[rSCAN] B6Si in R-3m (remark: doubtful: it includes the strain energy of another functional's geometry): formation enthalpy = 0.04 eV per atom; vs lab value: B6Si (phase not stated): formation enthalpy -117 kJ/mol
[PBEsol] BaSbAuTe3 in P21/m: Debye temperature from elastic constants = 165.4 K
[PBEsol] MgCdSeTe in R3m: atomic volume = 30.2 Å^3/atom
[r²SCAN] ThCr2Si2-type SrCo2Si2: volumetric mass density = 5.252 g/cm3, ⟨dNN⟩ = 2.432 angstrom, lattice parameter a = 3.904 angstrom, lattice constant c = 10.86 angstrom, mean distance d_avg of the 16 nearest atoms from the Sr site = 3.270 angstrom; vs lab value: a = 3.974 Å (powder X-ray diffraction)
[SG4] Sr6SnPbNF in F-43m: atomic volume = 28.1 Å^3/atom
[PBEsol] cesium gold silver arsenide Cs4AuAgAs2 in C2/m: incompressibility = 18 GPa
[LDA] In2SiS in I-42d: atomic volume = 26.1 Å^3/atom
[r²SCAN] Cu4TiSe4 in I-42m, on the lattice of Cu4TiS4: computed band gap = 1.31 eV; vs lab value: Cu4TiSe4 (cubic, sulvanite-related 2x2x2 superstructure, F-43c): band gap 1.15 eV (film, spectroscopic ellipsometry)
[PET-MAD-S 1.6 (machine-learned potential)] MgZn4SeTe4 in R3m, at 4 GPa: atomic volume = 26.3 Å^3/atom
[PBEsol] Sr2Ni2Si5Ge in Amm2: incompressibility = 97 GPa
[LDA] HgGa4P4Te in R3m, -3.6% biaxial strain in the (0001) plane, other dimensions held: mean density of states in a window of roughly ±0.2 eV centred on EF = 0.141 states/eV per atom, strain-induced change in total energy = 32.18 meV/atom, average in-plane normal stress (+ tensile, − compressive) = -6.902 GPa
[PBEsol] Cs2AgBiBr6 in Fm-3m, at 1 GPa: hole eff. mass (directional harmonic avg.) = 0.325 mₑ, G_VRH = 11.09 GPa, Young's modulus E in the Hill approximation = 29.85 GPa, elastic constant C11 = 57.11 GPa, elastic constant C12 = 19.77 GPa; vs lab value: Cs2AgBiBr6 (Fm-3m): C11 44.5 GPa (by inelastic x-ray scattering, on a single crystal); Cs2AgBiBr6 (Fm-3m) at ambient pressure: Young's modulus 22.6 GPa, C12 19.4 GPa (single crystal, 293 K, Brillouin light scattering)
[LDA] Ti3Rh in Pm-3n: atomic volume = 14.8 Å^3/atom
[LDA] nickel silicide NiSi2 in Pnnm: atomic volume = 13.0 Å^3/atom; vs lab value: NiSi2 (Fm-3m): volume 13.17 Å³/atom (diffraction)
[PET-OMAD-S (machine-learned potential)] ordered Cd0.25Zn0.75Se in R3m, -2.4% biaxial strain in the (11-20) plane (remark: without LO-TO splitting): highest Γ-point phonon frequency = 243 cm^-1
[MACE-MPA-0 (machine-learned potential)] ZnPd2Cu in Fm-3m: frequency of the lowest Γ-point optical mode (negative values denote imaginary frequencies) = 138.0 cm^-1
[LDA] hafnium tungsten vanadium carbide HfW2VC4 in I4/mmm: mean density of states in a window of roughly ±0.2 eV centred on EF = 0.498 states/eV per atom
[HISS+SOC] silver copper aluminum telluride AgCuAl2Te4 in I-4: computed minimum direct band gap = 2.250 eV
[PBEsol] indium gallium aluminum antimonide InGaAl3Sb5 in Imm2: atomic volume = 30.1 Å^3/atom
[GLLB-SC] MgSnSe3 in R-3: computed minimum direct band gap = 1.240 eV
[r²SCAN] ordered Zn0.25Cd0.75Se in Amm2: atomic volume = 28.6 Å^3/atom
[SevenNet-l3i5 (machine-learned potential)] Ta5V intermetallic in P4/mmm: atomic volume = 17.5 Å^3/atom
[r²SCAN] ZrN in P-62m, +2.4% biaxial strain in the (0001) plane, other dimensions held: mean density of states in a window of roughly ±0.2 eV centred on EF = 0.676 states/eV per atom, strain-induced change in total energy = 23.57 meV/atom, average in-plane normal stress (+ tensile, − compressive) = 11.34 GPa
[mBEEF] BaPdGeSi2 in I4mm: computed band gap = 0.00 eV
[PBEsol] Ta4Si2CN in P-3m1: computed band gap = 0.00 eV
[PBEsol] Pb2MgN6C6O6 in R-3, on the lattice of Ba2MgN6C6O6: frequency of the lowest Γ-point optical mode (negative values denote imaginary frequencies) = 38.82 cm^-1
[PBE0-1/3] LuOF in R-3m: highest Γ-point phonon frequency of the simulation cell = 593.6 cm^-1
[HSE03] TiV2C2N in C2: computed band gap = 0.00 eV
[PBEsol] ruthenium silicide RuSi2 in P4/mmm: atomic volume = 14.2 Å^3/atom
[SOGGA] calcium copper arsenide CaCu4As2 in R-3m: formation enthalpy = -0.37 eV per atom
[r2SCAN+D3(BJ)-ATM] BaCaBO3F in P-6: computed minimum direct band gap = 3.961 eV
[DD-r2SCANH] strontium cadmium antimonide Sr2CdSb2 in Cmc2_1, on the lattice of Sr2MgSb2: computed band gap = 1.42 eV